| Formula | Symmetry | System | Method | Remark | Result | experiment |
|---|---|---|---|---|---|---|
| SnNi6Sr2 | C2/m | uniaxially strained by +0.5% along [100] | r²SCAN+SOC | - | density of electronic states g(E) within roughly 0.2 eV on either side of the Fermi level 0.861 states/eV per atom | - |
| NiCo2Fe3Mn6 | Cm | +0.5% (001) biaxial strain | HSE | - | atomic volume 10 Å³ per atom | - |
| Al2Rh5U | I4/mmm | - | MACE-MPA-0 (machine-learned potential) | without LO-TO splitting | highest phonon wavenumber at q = 0 (without LO–TO splitting) 329 1/cm | - |
| Ca3MgGe6 | Pm | - | r²SCAN | - | density of electronic states g(E) within roughly 0.2 eV on either side of the Fermi level 0.153 states/eV per atom | - |
| WTiTa2N2 | P21/m | - | GGA-PBEsol | - | density of electronic states g(E) within roughly 0.4 eV on either side of the Fermi level 0.476 states/eV per atom | - |
| La2Mn2O5 | Pbam | +3% shear strain between [001] and [010] | SevenNet-0 (machine-learned potential) | - | ΔE vs. the undeformed cell 1.409 meV/atom; σ_shear 1.002 GPa | - |
| NiInLi2F8 | Cmmm | - | HSE | - | lattice constant a 6.515 Å; b 6.609 Å; lattice constant c 6.279 Å; crystallographic density Dx 4.169 g/cm³; average nearest-neighbor distance 1.923 Å; minimum first-shell coordination distance d_min of Ni 1.773 Å | - |
| In3S4 | Cmmm | constrained to the Sc3S4 lattice | GGA-PBEsol | - | incompressibility 110 GPa | - |
| Bi5SbS4Te5 | P3m1 | -1% (0001) biaxial strain | HSE06+D3 | - | atomic volume 30 Å³ per atom | - |
| MnSn2 | I4/mcm | +2.4% biaxial strain in the (110) plane, other dimensions held | mBEEF | - | density of electronic states g(E) within roughly 0.2 eV on either side of the Fermi level 0.637 states/eV per atom; spin polarization near EF -34.97 %; maximum local spin moment 3.830 μ_B | unstrained MnSn2 (I4/mcm): ordered moment 2.33 μB (for Mn) |
| SnAlMo4 | I422 | - | DFT-LDA | - | density of electronic states g(E) within roughly 0.2 eV on either side of the Fermi level 0.907 states/eV per atom | - |
| cubic antiperovskite SnBa3O | - | at p = 4 GPa | r²SCAN | - | atomic volume 30 Å³ per atom | SnBa3O (Pm-3m) at ambient pressure: volume 32.34 Å³/atom (diffraction) |